Calculated properties

| compound | space group | case | method | remark | result | expt. |
|---|---|---|---|---|---|---|
| Mg4SiS6 | Cc | - | r2SCAN meta-GGA | the crystal is unstable | reaction energy for loss of solid sulfur 1.05 eV per S atom | - |
| Sc4AsS3 | I4/mmm | - | r2SCAN+rVV10 | - | magnetic moment 0.00 μB per atom | - |
| kagome Fe3Sn2 | R-3m | double counting: fixed, bands: r2scan, kelvin: 300 | r2SCAN+DMFT at 300 K with a fixed double counting, paramagnetic | - | DMFT gap in the paramagnetic phase 0.0 eV; maximum persistent local magnetic moment along one axis in the paramagnetic state (DMFT) 1.60 μB; max. local √⟨m_z²⟩ (DMFT) 2.27 μB | - |
| NbCo2Pd | R-3m | - | r2SCAN meta-GGA | - | mass density 9.94 g/cm^3; energy relative to the most stable decomposition products 78 meV per atom; E_coh per atom 5.11 eV/atom; Fermi-level density of states 0.51 per eV per atom | - |
| AgHg2InSe4 | I-42m | element: In | r2SCAN+rVV10 | - | principal EFG component Vzz at In 0.03 10²¹ V/m²; In quadrupolar asymmetry parameter ηQ 0.00; CQ(¹¹⁵In) 0.6 MHz; highest ν_NQR of ¹¹⁵In 0.1 MHz | - |
| VO2(B) | C2/m | - | HSE06 hybrid DFT | - | calculated minimum direct energy gap 1.76 eV; mass density 4.07 g/cm^3; energy relative to the most stable decomposition products -28 meV per atom | density 4.05 g/cm³ (VO2(B)) |
| HfAs2 | Pnma | start: r²SCAN | G0W0's levels and their symmetry (from r2SCAN, with HSE06's spin-orbit coupling) | - | energy margin of the topological classification (G0W0) 0.08 eV; signed inversion gap at the G0W0 level (negative when bands are inverted) 0.08 eV | - |
| MnFeB3 | Cmcm | (151) surface plane | r2SCAN meta-GGA | - | surface energy 2.10 J m-2 | - |
| PrCoSi | P4/nmm | - | r2SCAN meta-GGA | - | mass density 6.47 g/cm^3; energy relative to the most stable decomposition products -62 meV per atom; Fermi-level density of states 0.31 per eV per atom | - |
| Sr2ZnS3 | Pnma | - | r2SCAN+rVV10 | - | mass density 4.00 g/cm^3; energy relative to the most stable decomposition products 28 meV per atom; E_coh per atom 4.42 eV/atom | - |
| Zn2AlO2N | Cmc21 | - | r2SCAN meta-GGA | - | formation energy per atom -1.69 eV/atom | - |
| Hf2Ge | I4/mcm | - | r2SCAN meta-GGA | - | formation energy per atom -0.72 eV/atom | - |
| NdRuCl | P-3m1 | (0001) surface | r2SCAN+rVV10 | - | surface energy 0.11 J m-2 | - |
| Sm2FeGe4 | Amm2 | - | GGA-PBEsol | 4f moments left out; the magnetic order is undecided | maximum atomic magnetic moment μ_max 0.60 μB; volume magnetization μ0M 0.00 T; magnitude of the spin polarisation P at the Fermi energy 0.00 %; energetic preference for ferromagnetism over the lowest-lying alternative ordering -2 meV per magnetic atom | - |
| ZnBe2Te3 | Cc | light: lamp, lifetime: 1, gap: HSE06, bands: semilocal, shift: -0.24 | AMSET (on r2SCAN's bands) | with an input set by hand | electron mobility μn in the solar cell 168.0 cm²/(V s); hole mobility μp in the solar cell 145.9 cm²/(V s) | - |
| YTi2N | Cmmm | - | r2SCAN meta-GGA | - | mass density 4.95 g/cm^3; energy relative to the most stable decomposition products 187 meV per atom; E_coh per atom 5.48 eV/atom; Fermi-level density of states 0.91 per eV per atom | - |
| CaCd2P2 | P-3m1 | - | AFQMC on the volume (against r2SCAN+rVV10) | - | volume correction ΔV/V from AFQMC -0.2 % | - |
| MgCrAs | Amm2 | - | r2SCAN meta-GGA | - | maximum atomic magnetic moment μ_max 3.51 μB; volume magnetization μ0M 0.00 T; magnitude of the spin polarisation P at the Fermi energy 0.00 %; energetic preference for ferromagnetism over the lowest-lying alternative ordering -309 meV per magnetic atom | - |
| N2H2O2 | C2/c | - | rev-vdW-DF2 | - | mass density 1.86 g/cm^3; energy relative to the most stable decomposition products 315 meV per atom | N2H2O2 (solid, P21/c): density 1.812 g/cm³ (293 K) |
| cubic Lu2O3 | - | - | HSE06 hybrid DFT | - | calculated bandgap energy 5.36 eV | band gap 5.5 eV |
| monoclinic KCrF3 | - | - | PBEsol+DMFT at 600 K | - | magnetic-ion contribution to the states at the poorer edge of the DMFT gap (0 if there is no gap or a wide band sets it) 92 % | - |
| YbTaO4 | P2/c | - | HSE06 hybrid DFT | - | K_HSE06 129 GPa; G_HSE06 70 GPa; elastic modulus E at the HSE06 level 179 GPa | - |
| InGaS3 | Cmc21 | - | HSE06, with r2SCAN's spin-orbit correction | - | calculated absorber band gap in the cell 2.86 eV | InGaS3 (P61): band gap 2.73 eV (imaging spectroscopic ellipsometry) |
| Fe15Ir | Pm-3m | - | r2SCAN meta-GGA | - | calculated bandgap energy 0.00 eV | - |
| P4S10 | P-1 | (-111) surface plane | r2SCAN+D4 | - | surface energy 0.10 J m-2 | - |
| Sc2(CN2)3 | R-3c | - | r2SCAN meta-GGA | - | magnetic moment 0.00 μB per atom | - |
| Ag2MgSiSe3S | Pc | - | HSE06 hybrid DFT | - | calculated bandgap energy 2.42 eV | - |
| Ba2NiUO6 | Fm-3m | - | r2SCAN+U | - | mass density 7.61 g/cm^3; energy relative to the most stable decomposition products -11 meV per atom | - |
| filled skutterudite LaRu4P12 | - | - | r2SCAN meta-GGA | - | cell volume per atom 15.5 Å3/atom | - |
| ZrAl3-type MnPd3 | - | - | r2SCAN meta-GGA | - | μ_0M (r2SCAN) 0.00 T | - |
| grattarolaite (Fe3O3(PO4)) | - | - | G0W0 from HSE06 | - | G0W0/HSE06 lowest spin-allowed direct bandgap 4.92 eV; exchange splitting of the conduction band minimum from G0W0 on top of HSE06 0.00 eV; bandgap from single-shot GW on top of HSE06 4.92 eV; valence band edge spin splitting (HSE06+G0W0) 0.00 eV | - |
| Hf3Zr2Ni2 | Cmmm | - | r2SCAN meta-GGA | - | cell volume per atom 19.1 Å3/atom | - |